compound & symmetry & system & functional & result & measured \\
\hline
Na4SnO4 & P-1 & - & DFT (PBE) & volume per atom 15.6 Å³/atom & volume = 15.05 Å³/atom (293 K, diffraction) \\
CoPt2NiSi4 & Pm & on the lattice of CoPt2PdSi4 & DFT (PBEsol) & average DOS within approximately ±0.2 eV of the Fermi level 0.307 states/eV per atom & - \\
MnCr2O4 & I41md & +3% (100) biaxial strain & DFT (r2SCAN) & highest spin magnetic moment among all atomic sites 4.399 Bohr magnetons & - \\
In2GaAlO6 & R3 & +1% (0001) biaxial strain & DFT (PBEsol) & effective mass of electrons 0.22 mₑ & - \\
K2Fe2ZnO4 & C2/c & - & PBE+U & cell parameter a 15.14 Å; b 6.628 Å; unit-cell parameter c 5.784 Å; β angle of the conventional unit cell 102.8 deg & - \\
Pt4Ge3Si3 & Pm & sheared by +6.75% between the [100] and [001] axes & DFT-LDA & average DOS within approximately ±0.4 eV of the Fermi level 0.261 states/eV per atom & - \\
Zn4InScO7 & P63/mmc & - & SevenNet-l3i5 (machine-learned potential) & modulus of rigidity (Hill average) 46.89 GPa; Young's modulus (Voigt–Reuss–Hill average) 126.1 GPa; elastic stiffness constant C11 208.9 GPa; elastic stiffness constant C12 126.0 GPa; elastic stiffness constant C13 83.56 GPa; elastic stiffness constant C33 218.4 GPa & - \\
WP & P-6m2 & - & PET-OMat-S (machine-learned potential) & K_0 231 GPa & - \\
GeSbCl & P3m1 & - & DFT (PBEsol) & enthalpy of formation -0.06 eV per atom & - \\
ZrN & P63/mmc & uniaxial strain ∥ [0001]: -1% & DFT (PBEsol) & cell parameter a 3.169 Å; unit-cell parameter c 5.383 Å; mass density 7.464 g/cm^3; mean nearest-neighbour (NN) spacing 2.271 Å; min. N–1NN distance 2.271 Å; distance from nitrogen to the furthest atom in its first coordination sphere 2.271 Å & unstrained ZrN (phase not stated): density = 7.09 g/cm³ (cubic) \\
KTlCr2F6 & Fm-3m & +3% (001) biaxial strain & r²SCAN0 & net magnetic moment μ 0.80 Bohr magnetons per atom & - \\
ZrRuN2 & P4/mmm & - & DFT (PBEsol) & net magnetic moment μ 0.12 Bohr magnetons per atom & - \\